Calculated properties

Task: estimate the DFT-HSE06 result for ordered Mg₀.₇₅Zn₀.₂₅Se in No. 38.
Answer: calculated energy band gap 3.2 eV

Task: estimate the DFT-r2SCAN result for SrPdRhGe₂ in No. 119 (on the lattice of CaPdRhGe2).
Answer: DOS near EF (about ±0.2 eV) 0.599 states/eV per atom, direction-averaged Drude plasma frequency 4.258 eV, in-plane Drude plasma frequency 4.195 eV, bare c-axis plasma frequency ωp,c 4.383 eV, ρ0λ averaged over transport directions 13.51 10⁻¹⁶ Ω m² and in-plane ρλ product 12.37 10⁻¹⁶ Ω m²

Task: estimate the HLE16 result for BiSbSTeSe in Cm (+2% biaxial strain in the (100) plane, other dimensions held).
Answer: calculated min. direct gap 0.769 eV

Q: What does rVV10 give for O1-NiO₂ (+4.5% shear strain between [11-20] and [0001]) (remark: doubtful: it relaxed to a cell whose proportions differ from the given one's by over 8%)?
A: The lowest optical-branch frequency at the BZ center (negative for an imaginary mode) is 470.7 cm-1.

Q: What does rVV10 give for HfSn₂S₄Se₂ in No. 8?
A: The lowest optical-branch frequency at the BZ center (negative for an imaginary mode) is 41.60 cm-1.

Task: estimate the DFT-PBEsol result for ordered Ti₄FeZn₀.₅Cd₀.₅ in No. 139.
Answer: bulk modulus 135 GPa

Q: What does DFT-r2SCAN give for ZnWO₄ in No. 88?
A: The volume is 11 Å^3/atom.
Experiment gives ZnWO4 (P2/c) a volume of 11.07 Å³/atom (293 K, diffraction).

Q: What does MS2 give for Ta2Si3C4Ge in I-4m2 (-1.5% biaxial strain in the (110) plane)?
A: The calculated energy band gap is 0.0 eV.